At the GW (G0W0@r2SCAN) level, neutral interstitial calcium (Caᵢ) in CoCa₅O₆ in C2/m (36-atom cell) (remark: doubtful) shows a computed widest gap near the Fermi level of 2.199 eV.
According to HSE06 hybrid DFT, a neutral sulfur-on-tungsten antisite (S_W) (6-fold site) in a sheet of WSTe (36-atom cell) has a computed widest gap near the Fermi level of 0.891 eV and a computed gap between filled and empty levels of 0.891 eV.
According to r2SCAN meta-GGA, lead incorporated on the bismuth sublattice (Pb_Bi) in Bi₂SSe₂ in C2/m (1 in 14) has a computed widest gap near the Fermi level of 0.689 eV and a computed gap between filled and empty levels of 0.000 eV.
At the DFT (PBEsol) level, neutral interstitial lithium (Liᵢ) in Ca₆GeO₈ in Fm3̄m (30-atom cell) shows a computed widest gap near the Fermi level of 1.930 eV and a computed gap between filled and empty levels of 0.000 eV.
At the DSH level, a neutral P-on-Al antisite (next to 1 As and 3 P) in GaAl3P3As in Amm2 (32-atom cell) shows a computed widest gap near the Fermi level of 0.755 eV and a computed gap between filled and empty levels of 0.469 eV.
In the lab, Hf0.5Ti0.5O2 (orthorhombic, Pbcn) shows an optical gap of 3.42 eV (film, as deposited, indirect allowed transition, XPS Hf:Ti 0.48:0.52, optical absorption). According to HSE06 hybrid DFT, a neutral hafnium vacancy (V_Hf) in ordered Hf₀.₅Ti₀.₅O₂ in Pnc2 (24-atom cell) has a computed widest gap near the Fermi level of 1.987 eV, a computed gap between filled and empty levels of 1.086 eV, a net spin moment of the cell of 4 μB and a largest spin moment on one atom of 0.750 μB.
At the HSE06 hybrid DFT level, Te substituting for Br (4-fold site) in CsLi2Br3 in P-4m2 (1 in 24) shows a computed widest gap near the Fermi level of 2.927 eV, a computed gap between filled and empty levels of 1.485 eV, a net spin moment of the cell of 1 μB and a largest spin moment on one atom of 0.513 μB.
At the DFT-LDA level, a neutral phosphorus vacancy (V_P) (site 3 of 5) in Al₃In₃P₅As in Pmm2 (24-atom cell) shows a computed widest gap near the Fermi level of 0.398 eV and a computed gap between filled and empty levels of 0.000 eV.
Experimentally, undoped InS (β, orthorhombic, Pnnm) has a band gap of 2.07 eV (indirect). At the HSE06 hybrid DFT level, palladium incorporated on the indium sublattice (Pd_In) in orthorhombic indium monosulfide (1 in 16) (remark: doubtful) shows a computed widest gap near the Fermi level of 0.793 eV and a computed gap between filled and empty levels of 0.793 eV.
At the HSE06 hybrid DFT level, ordered CdS₀.₁₂₅Se₀.₃₇₅Te₀.₅ in P3m1 shows a computed widest gap near the Fermi level of 1.010 eV and a computed gap between filled and empty levels of 1.010 eV.
According to HSE06 hybrid DFT, VMgO₃ in Cmcm has a computed widest gap near the Fermi level of 4.063 eV, a computed gap between filled and empty levels of 4.063 eV and a largest spin moment on one atom of 0.784 μB.
According to HSE06 hybrid DFT, Cr₂Tl₂BaO₈ in R3̄m has a computed widest gap near the Fermi level of 3.554 eV and a computed gap between filled and empty levels of 3.554 eV.
At the DD-r2SCANH level, a neutral nitrogen vacancy (V_N) (3-fold site) in BSiPN₄ in R3 (56-atom cell) shows a computed widest gap near the Fermi level of 3.307 eV, a computed gap between filled and empty levels of 3.307 eV, a net spin moment of the cell of 1 μB and a largest spin moment on one atom of 0.123 μB.
At the B3LYP level, a neutral tellurium vacancy (V_Te) in ordered MoS₀.₅SeTe₀.₅ in P3m1 (24-atom cell) shows a computed widest gap near the Fermi level of 1.413 eV and a computed gap between filled and empty levels of 1.413 eV.
According to HSE12, gold incorporated on the cadmium sublattice (Au_Cd) in CdCN₂ (cadmium cyanamide) in R3̄m (1 in 8) (remark: doubtful) has a computed widest gap near the Fermi level of 1.590 eV.
At the r2SCAN meta-GGA level, a neutral antimony-on-phosphorus antisite (Sb_P) (site 4 of 6) in Al₄Ga₃P₆Sb in R3m (42-atom cell) shows a computed widest gap near the Fermi level of 0.207 eV and a computed gap between filled and empty levels of 0.207 eV.
Experiment gives SiO2 (quartz, P3121) a band gap of 9.0 eV (approximate). According to HSE06 hybrid DFT, alpha-cristobalite silica in P4₁2₁2 has a computed widest gap near the Fermi level of 7.401 eV and a computed gap between filled and empty levels of 7.401 eV.
At the HSE06 hybrid DFT level, bromine incorporated on the oxygen sublattice (Br_O) (site 1 of 2) in scandium aluminate perovskite in Pnma (1 in 24) (remark: doubtful: the cell, or its vacuum, may be too small for this result) shows a computed widest gap near the Fermi level of 4.295 eV, a computed gap between filled and empty levels of 1.696 eV and a largest spin moment on one atom of 0.327 μB.
At the DFT-LDA level, silicon incorporated on the phosphorus sublattice (Si_P) (next to 1 Al and 3 Ga) in AlGa₂BP₄ in P3m1 (1 in 16) shows a computed widest gap near the Fermi level of 0.247 eV and a computed gap between filled and empty levels of 0.000 eV.
According to HSE06 hybrid DFT, Cs2NaLiTe2 in P-4m2 has a computed widest gap near the Fermi level of 2.954 eV and a computed gap between filled and empty levels of 2.954 eV.
According to rVV10, tellurium incorporated on the iodine sublattice (Te_I) in PoSbI in C2/m (1 in 12) has a computed widest gap near the Fermi level of 0.240 eV and a computed gap between filled and empty levels of 0.000 eV.
At the DD-RSH-CAM level, MgCd6ZnS8 in P-42m shows a computed widest gap near the Fermi level of 2.906 eV and a computed gap between filled and empty levels of 2.906 eV.
At the mBJ level, phenacite-type germanium nitride shows a computed widest gap near the Fermi level of 3.661 eV and a computed gap between filled and empty levels of 3.661 eV.
At the HSE06 hybrid DFT level, two-layer pseudowollastonite (calcium metasilicate) shows a computed widest gap near the Fermi level of 6.523 eV and a computed gap between filled and empty levels of 6.523 eV.
At the WC level, neutral interstitial hydrogen (Hᵢ) in CsB₃H₈ (cesium octahydrotriborate) in Cmcm (72-atom cell) shows a computed widest gap near the Fermi level of 2.824 eV and a computed gap between filled and empty levels of 0.760 eV.
At the evGW@r2SCAN level, RuTiO₃ in R3̄ shows a computed widest gap near the Fermi level of 1.204 eV and a computed gap between filled and empty levels of 1.204 eV.
Measurements on Ag2V4O11 (C2/m) find a band gap of 2.0 eV (nanostructure, diffuse reflectance). According to DFT (PBEsol), Ta substituting for V (site 2 of 2) in Ag2V4O11 in P-1 (1 in 8) (remark: doubtful: it relaxed to a cell whose proportions differ from the given one's by over 8%) has a computed widest gap near the Fermi level of 0.459 eV and a computed gap between filled and empty levels of 0.459 eV.
At the HSE06 hybrid DFT level, ScInAl6N8 in P3m1 shows a computed widest gap near the Fermi level of 2.630 eV and a computed gap between filled and empty levels of 2.630 eV.
According to HSE06 hybrid DFT, aluminum incorporated on the germanium sublattice (Al_Ge) (site 5 of 5) in Ge₁₃Si in R3 (1 in 52) has a computed widest gap near the Fermi level of 0.742 eV and a computed gap between filled and empty levels of 0.000 eV.
At the DFT (PBEsol) level, NiPt₂Ti₃Ge₃ in Imm2 shows a computed widest gap near the Fermi level of 0.763 eV and a computed gap between filled and empty levels of 0.763 eV.
According to DFT (PBEsol), neutral interstitial oxygen (Oᵢ) in Al₄VO₇ in Cmcm (24-atom cell) (remark: doubtful) has a computed widest gap near the Fermi level of 1.921 eV.
According to SG4, CuLaCaSe₂Te in Cmcm has a computed widest gap near the Fermi level of 0.846 eV and a computed gap between filled and empty levels of 0.846 eV.